Computed values

PBEsol+D3 predicts that NaAuH2 (R-3m) has a formation enthalpy of -0.1 eV/atom.
DFT (PBEsol) gives Li$_2$SrI$_4$ (C2/m, #12) a bulk modulus K of 11 GPa.
MACE-MPA-0 (machine-learned potential) gives LiYCu$_4$ (F$\bar{4}$3m, #216) a formation enthalpy of -0.2 eV/atom.
DFT (PBEsol) predicts that MgLuZn (P-62m) has a calculated energy gap of 0.0 eV.
hybrid DFT (HSE06) gives Ta$_2$O$_5$ (Cmmm, #65) (P = 6 GPa) a calculated energy gap of 3.7 eV. Experiment gives Ta2O5 (phase not stated) at ambient pressure a band gap of 3.9 eV.
PET-OMat-S (machine-learned potential) gives LaPt$_3$Al$_2$ (P6/mmm, #191) a mean atomic volume of 18 Å³ per atom.
DFT-LDA predicts that MgGeS$_2$ (R$\bar{3}$m, #166) (remark: doubtful: it includes the strain energy of another functional's geometry) has a formation enthalpy of -0.9 eV/atom.
HSE06+D3(BJ) predicts that BrF$_5$ (Cmc2$_1$, #36) has a mean atomic volume of 16 Å³ per atom.
PBEsol+DMFT predicts that La$_2$FeAlO$_6$ (I4/m, #87) ((001) biaxial strain, ε$_∥$ = +3%, ε$_⊥$ = 0) (remark: not the ground state) has a calculated energy gap of 3.2 eV.
DFT (r2SCAN) gives TaNbV4 (F-43m) a mean atomic volume of 15 Å³ per atom.
DFT (PBEsol) predicts that ScHf$_3$N$_2$S$_2$ (P3m1, #156) has a mean atomic volume of 14 Å³ per atom.
EV93 predicts that KAgTl$_2$O$_2$ (Cm, #8) has an electron effective mass m* of 0.39 mₑ.
TASK predicts that TlZnInCl6 (P312) has a calculated energy gap of 4.9 eV.
DFT (PBEsol) gives LuRbO$_2$ (R$\bar{3}$m, #166) a mean atomic volume of 18 Å³ per atom. Experimentally, it has a volume of 15.98 Å³/atom (diffraction).
HISS predicts that Zn3CdGa2P2N8 (P1) has a calculated energy gap of 4.1 eV.
DFT (PBEsol) gives BiGaSeO$_6$ (P312, #149) a softest optical mode frequency at q = 0 (negative if unstable) of 97.78 1/cm, a one-third of the trace of the high-frequency dielectric tensor of 5.641, a static refractive index n(0) averaged over directions of 2.375 and an extraordinary minus ordinary refractive index of 0.042.
SevenNet-0+D3(BJ) (machine-learned potential) gives PbCd3S4 (I-42m) an arithmetic mean of the Voigt and Reuss shear moduli of 9.82 GPa, a Hill-averaged Young's modulus of 27.66 GPa, a C$_{11}$ of 59.52 GPa, a C$_{12}$ of 45.83 GPa, a C$_{13}$ of 46.45 GPa and a C$_{33}$ of 57.81 GPa.
OFR2 predicts that Cu$_2$ZnI$_4$ (P$\bar{4}$2m, #111) has a directional harmonic mean hole mass ⟨1/m$_h$*⟩⁻¹ of 0.627 mₑ.
PET-MAD-S 1.6 (machine-learned potential) gives Al2NP (Pmn21) (-2% biaxial strain in the (001) plane) a strain energy of 11.20 meV per atom and a mean biaxial stress (tension positive) of -6.288 GPa.
N12 predicts that Au2Al (C2/m) has a mean atomic volume of 17 Å³ per atom.
DFT (PBEsol) gives CdS (P4$_2$/mnm, #136) (-1.2% [110] uniaxial strain) a mean atomic volume of 26 Å³ per atom. As measured, unstrained CdS (F-43m) has a volume of 24.81 Å³/atom (diffraction).
HISS gives BaCaSr$_2$Au$_8$ (C2/m, #12) a mean atomic volume of 26 Å³ per atom.
HSE12 predicts that In$_2$N (P6$_3$mc, #186) has a calculated energy gap of 0.0 eV.
DFT (r2SCAN) gives InGa3Sb2As2 (R3m) a density of states within about 0.2 eV of the Fermi energy of 0.022 states/eV per atom.
MACE-MPA-0 (machine-learned potential) predicts that Lu$_2$PdZnO$_6$ (R$\bar{3}$, #148) has an arithmetic mean of the Voigt and Reuss shear moduli of 48.38 GPa, a Hill-averaged Young's modulus of 129.3 GPa, a C$_{11}$ of 230.7 GPa, a C$_{12}$ of 127.2 GPa, a C$_{13}$ of 77.39 GPa and a C$_{33}$ of 181.8 GPa.
r2SCAN+D3(BJ) gives Sr$_2$GeSiN$_4$ (I$\bar{4}$, #82) (in the Ca$_2$GeSiN$_4$ lattice) a softest optical mode frequency at q = 0 (negative if unstable) of 156.1 1/cm, a one-third of the trace of the high-frequency dielectric tensor of 4.915, a static refractive index n(0) averaged over directions of 2.217 and an extraordinary minus ordinary refractive index of -0.092.
BEEF-vdW predicts that TaIr$_2$Ga (P4/mmm, #123) has a density of states within about 0.2 eV of the Fermi energy of 0.415 states/eV per atom and a Fermi-surface average of v$_F$ of 7.104 10⁵ m/s.
r2SCAN+D3(BJ) predicts that VNO$_2$F$_6$ (Cmmm, #65) (remark: doubtful) has a directional harmonic mean hole mass ⟨1/m$_h$*⟩⁻¹ of 5.441 mₑ.
DFT (r2SCAN) gives Sc3In2GaN6 (P3m1) (+2.25% shear strain between [1-100] and [0001]) a softest optical mode frequency at q = 0 (negative if unstable) of 57.41 1/cm, a one-third of the trace of the high-frequency dielectric tensor of 6.262 and a static refractive index n(0) averaged over directions of 2.502.
DFT (r2SCAN) predicts that Ge$_4$Te$_7$Se (P3m1, #156) has a bulk modulus K of 48 GPa.
WC gives TiPd7 (Fm-3m) a density of states within about 0.2 eV of the Fermi energy of 1.120 states/eV per atom.
DFT (r2SCAN) gives CaZn$_3$S$_2$Se$_2$ (R3m, #160) a density of 4.037 g/cc, a mean nearest-neighbor separation of 2.437 angstrom, a unit-cell edge length a of 3.997 angstrom, a c lattice constant of 40.87 angstrom and an average Ca-site bond length (4 nearest neighbors) of 2.714 angstrom.